Task: estimate the HSE06 result for CrZn3 (space group I4/mmm).
Answer: net magnetic moment μ 1.0 μB per atom

Task: estimate the N12-SX result for C14H24N2NiO15P4 (space group C2/c).
Answer: net magnetic moment μ 0.0 μB per atom

Q: What does rev-vdW-DF2 give for Co7Ni5 (space group Pmm2)?
A: The net magnetic moment μ is 1.2 μB per atom.

Q: What does SCAN+rVV10 give for CrFe2Ni5 intermetallic (space group I4/mmm)?
A: The net magnetic moment μ is 1.4 μB per atom.

Task: estimate the BEEF-vdW result for Mn8Cr intermetallic (space group I4/mmm).
Answer: net magnetic moment μ 0.6 μB per atom

Q: What does rVV10 give for U2NBiTe2 (space group P-4m2)?
A: The net magnetic moment μ is 0.8 μB per atom.

Task: estimate the PBEsol result for the magnesium chromium vanadium telluride MgCr3VTe8 (space group R3m).
Answer: net magnetic moment μ 0.7 μB per atom

Task: estimate the vdW-DF-cx result for MnIr2Ga4 intermetallic (space group R-3m).
Answer: net magnetic moment μ 0.4 μB per atom

Q: What does r2SCAN give for the magnesium cobalt oxide MgCoO2 (space group P4/mmm) (remark: not the ground state)?
A: The net magnetic moment μ is 0.7 μB per atom.

Q: What does r2SCAN give for Mn4Pt2CuAg intermetallic (space group C222) (+2% biaxial strain in the (001) plane)?
A: The net magnetic moment μ is 0.0 μB per atom.

Q: What does SOGGA11 give for MnNi2Zn (space group R-3m) (remark: not the ground state)?
A: The net magnetic moment μ is 0.0 μB per atom.

Task: estimate the PBEsol+SOC result for Fe5PtCoNi3 (space group P4mm).
Answer: net magnetic moment μ 1.7 μB per atom

Task: estimate the rSCAN result for the rubidium manganese chloride Rb2MnCl4 (space group I4/mmm).
Answer: net magnetic moment μ 0.7 μB per atom

Q: What does r2SCAN give for MnAu4Cd3 intermetallic (space group I4/mmm)?
A: The net magnetic moment μ is 0.5 μB per atom.

Task: estimate the r2SCAN result for L10 MnAl.
Answer: net magnetic moment μ 1.3 μB per atom

Q: What does r2SCAN give for K4NiO4 (space group C2/m)?
A: The net magnetic moment μ is 0.2 μB per atom.

Q: What does r2SCAN give for SnMn2SeS2 (space group C2/m) (on the lattice of SnPt2SeS2)?
A: The net magnetic moment μ is 1.5 μB per atom.

Task: estimate the WC result for wurtzite MnTe (space group P63mc) (+2% biaxial strain in the (10-10) plane) (remark: not the ground state).
Answer: net magnetic moment μ 2.5 μB per atom

Task: estimate the r2SCAN result for FePd3Ni4 (space group Immm).
Answer: net magnetic moment μ 0.9 μB per atom

Task: estimate the HSE06 result for VNiCl4I2 (space group C2/m).
Answer: net magnetic moment μ 0.4 μB per atom

Q: What does r2SCAN give for Pt4NiGa intermetallic (space group Cmmm) (spins ferromagnetic)?
A: The net magnetic moment μ is 0.2 μB per atom.

Q: What does HSE06+D3(BJ) give for 1T-VTe2 (spins alternating (0001) planes)?
A: The net magnetic moment μ is 0.0 μB per atom.

Task: estimate the rMS-RPBEl result for CoNiAgCu intermetallic (space group Pmm2).
Answer: net magnetic moment μ 0.6 μB per atom

Q: What does LDA give for TaMnRh6 intermetallic (space group P4/mmm)?
A: The net magnetic moment μ is 0.3 μB per atom.

Task: estimate the WC result for VAu3 intermetallic (space group Pm-3m) (spins up-up-down-down).
Answer: net magnetic moment μ 0.0 μB per atom

Q: What does TM give for PtCoNi2Al4 intermetallic (space group Amm2)?
A: The net magnetic moment μ is 0.1 μB per atom.

Task: estimate the SCAN result for FePt intermetallic (space group Pm-3m) (remark: not the ground state).
Answer: net magnetic moment μ 1.8 μB per atom
Measurements on FePt (P4/mmm) find a saturation moment per atom of 1.7 μB (magnetization).

Task: estimate the PBEsol result for the cesium iridium fluoride Cs2IrF6 (space group Fm-3m) (+2% biaxial strain in the (111) plane).
Answer: net magnetic moment μ 0.1 μB per atom

Task: estimate the rMS-RPBEl result for Co21NiPt2 intermetallic (space group Immm) (at 6 GPa).
Answer: net magnetic moment μ 1.6 μB per atom

Task: estimate the PBEsol result for MnFeCoNi intermetallic (space group Pmmm) (at 3 GPa).
Answer: net magnetic moment μ 0.0 μB per atom
When MnFeCoNi (fcc, Fm-3m) at ambient pressure is measured, the saturation moment per atom is 0.19 μB (as-cast, not at 0 K).

Q: What does r2SCAN give for UCoAl intermetallic (space group P-62m) (+0.75% biaxial strain in the (0001) plane) (remark: doubtful: a reported test of magnetic order or of stability may not show what is said of it)?
A: The net magnetic moment μ is 0.5 μB per atom.

Q: What does r²SCAN+SOC give for the sodium samarium selenide NaSmSe2 (space group R-3m)?
A: The net magnetic moment μ is 1.2 μB per atom.